rock-salt caesium fluoride in Fm-3m, No. 225; MACE-MPA-0+D3(BJ) (machine-learned potential); bulk modulus K 24 GPa; vs experiment: bulk modulus 25 GPa
La2GaAlO6 in P4/mmm; PET-OMat-S (machine-learned potential); bulk modulus K 183 GPa
PbHfO3 in Pm-3m, on the lattice of PbTiO3; r2SCAN meta-GGA; bulk modulus K 322 GPa; vs experiment: unstrained PbHfO3 (orthorhombic perovskite, Pbam): bulk modulus 142 GPa
hcp rhenium; PET-OMat-S (machine-learned potential); bulk modulus K 331 GPa; vs experiment: bulk modulus 372 GPa (300 K)
CdZnSSe in R3m, on the lattice of HgZnSSe; RPBE; bulk modulus K 49 GPa
AgTi3 in Pm-3m, No. 221; DFT (PBEsol); bulk modulus K 126 GPa
AuCu3OS in R3m; DFT (PBE) (remark: doubtful); bulk modulus K 85 GPa
In4TeSe2S in P3m1, No. 156; MACE-MPA-0+D3(BJ) (machine-learned potential); bulk modulus K 25 GPa
Ni2FeMn in Pmmm, No. 47; MEAM (force field) (remark: not the ground state); bulk modulus K 173 GPa
PbSi7C8 in P3m1, No. 156; PET-MAD-S 1.6 (machine-learned potential); bulk modulus K 188 GPa
Nb3CN in R3m, No. 160; PET-OMAD-S (machine-learned potential); bulk modulus K 230 GPa
TiLi8GeO8 in Amm2, No. 38; SevenNet-0 (machine-learned potential); bulk modulus K 78 GPa
PbSn2SeTe2 in P3m1, No. 156; PET-OMat-S (machine-learned potential); bulk modulus K 29 GPa
GaPb2 in I4/mmm, No. 139; MACE-MPA-0 (machine-learned potential); bulk modulus K 41 GPa
ZnK4SbAs in R3m, No. 160; DFT (PBE); bulk modulus K 14 GPa
Pt2SnMoS8 in C2/m, No. 12; PET-OMat-S (machine-learned potential); bulk modulus K 42 GPa
cubic strontium hafnium oxide in Pm-3m, No. 221; MACE-MPA-0 (machine-learned potential); bulk modulus K 164 GPa
ordered Ta0.5Nb0.5Bi in Cm, No. 8; PET-OMAD-S (machine-learned potential); bulk modulus K 117 GPa
PbNiCoMn in F-43m, No. 216; SevenNet-l3i5 (machine-learned potential); bulk modulus K 126 GPa
InTi3N4 in Pm-3m, No. 221; PET-OMat-S (machine-learned potential); bulk modulus K 231 GPa
Ba2CsAsBr2 in P-6m2, No. 187; DFT (PBE); bulk modulus K 20 GPa
rutile SnO2 in P42/mnm; DFT (PBE); bulk modulus K 171 GPa; vs experiment: bulk modulus 212.3 GPa (adiabatic)
elpasolite YNaRb2F6; vdW-DF-cx; bulk modulus K 36 GPa
AgFe3 in Pm-3m, No. 221; PET-OMat-S (machine-learned potential); bulk modulus K 127 GPa
Sn2CaPbO6 in P4/mmm, No. 123; SevenNet-l3i5 (machine-learned potential); bulk modulus K 145 GPa
rock-salt cadmium monoxide; CHGNet 0.3.0 (machine-learned potential); bulk modulus K 104 GPa; vs experiment: bulk modulus 150 GPa (powder, high-pressure X-ray diffraction)
ordered MgS0.5Se0.5 in P3m1, No. 156; MACE-MPA-0 (machine-learned potential); bulk modulus K 49 GPa
Ti3Pt3GeSi2 in P-6; SevenNet-0 (machine-learned potential); bulk modulus K 171 GPa
AgKSiF6 in F-43m, No. 216; DFT (PBE); bulk modulus K 39 GPa
PbCu2 in I4/mmm; PET-OMat-S (machine-learned potential); bulk modulus K 74 GPa
RhCu3 in R-3m, No. 166; MACE-MPA-0 (machine-learned potential); bulk modulus K 152 GPa
rhombohedral germanium(II) telluride; optB88-vdW; bulk modulus K 34 GPa; vs experiment: bulk modulus 35 GPa (synchrotron powder XRD in a diamond anvil cell)